Simulation summary

Pt4Al3Ge in Pm | PET-OMAD-S (machine-learned potential) | Hill shear modulus 45.07 GPa | isotropic Young's modulus in the Voigt–Reuss–Hill (VRH) scheme 123.0 GPa | highest Gamma-point phonon wavenumber of the calculated cell 343.6 cm⁻¹ | Poisson's ratio (Voigt–Reuss–Hill average) 0.364 | polycrystalline longitudinal elastic wave velocity v_l 4.136 km s⁻¹ | polycrystalline shear wave velocity 1.910 km s⁻¹
Ca2F8Sn in C2/m, #12, +2.25% shear strain between [010] and [001] | vdW-DF | theoretical band gap E_g 3.72 eV
In3S2Se2 in C2/m, #12, -4.5% biaxial strain in the (001) plane | LDA | N(E) within ~0.2 eV of E_F 0.191 states/eV per atom | strain-induced change in total energy 35.09 meV per atom | ⟨σ_∥⟩ (tension positive) -5.663 GPa
C4NbTi2W in P4mm, #99 | PBEsol | cell volume per atom 10.3 Å^3/atom
aluminium arsenate in I-4, #82 | PBEsol | cell volume per atom 16.5 Å^3/atom; vs observed: AlAsO4 (P3121): volume = 13.66 Å³/atom (diffraction)
As2CaLaPd2 in P-3m1, #164, +3.6% uniaxial strain along [11-20] | r2SCAN | unit cell dimension a 4.291 Å | unit cell dimension c 8.108 Å | crystal density 6.777 g/cc | avg. NN distance r_NN 2.712 Å | smallest first-neighbour distance of arsenic 2.497 Å | longest center-to-vertex distance in the As coordination polyhedron 2.522 Å
AlTa in P-6m2, #187 | r²SCAN+D3(BJ)-ATM | cell volume per atom 16.9 Å^3/atom
arsenic(III) oxide in P31c, #159 | r²SCAN+D3(BJ) | average high-frequency dielectric constant 4.016 | direction-averaged n(0) 2.004 | n_e − n_o 0.276; vs observed: As2O3 (claudetite, P21/c): size of the birefringence = 0.14 (greatest minus least index); As2O3 (phase not stated): refractive index = 1.755 (at 589 nm, 3-coordinate polymorph)
BaCoIn3 in Pm-3m, #221 | AM05 | theoretical band gap E_g 0.00 eV
cubic Laves phase Cr2Nb | LAK | N(E) within ~0.2 eV of E_F 0.917 states/eV per atom
Br4KPdRb in Pmmm, #47, at 6 GPa | HSE06 | unit cell dimension a 4.002 Å | cell parameter along the b axis 6.963 Å | unit cell dimension c 7.071 Å | crystal density 4.640 g/cc | avg. NN distance r_NN 2.642 Å | smallest first-neighbour distance of potassium 3.150 Å
K4Na2PSb in P-6m2, #187 | PET-OMat-S (machine-learned potential) | cell volume per atom 35.0 Å^3/atom
Br2INa in P63/mmc, #194 | PBEsol | cell volume per atom 37.1 Å^3/atom
27R-silicon carbide, -3% uniaxial strain along [1-100] | r2SCAN (remark: without LO-TO splitting) | ω_max(Γ) 976 cm⁻¹; vs observed: unstrained SiC (3C (zinc blende), F-43m): highest zone-centre phonon = 797.5 cm⁻¹ (292 K, FTIR reflectance)
FH3K2Mg in Immm, #71, +2% biaxial strain in the (001) plane, other dimensions held | TASK | theoretical min. direct gap 6.889 eV
GaInSSe2TeZn in P1, #1 | AM05 (remark: doubtful: it includes the strain energy of another functional's geometry) | formation energy -0.53 eV/atom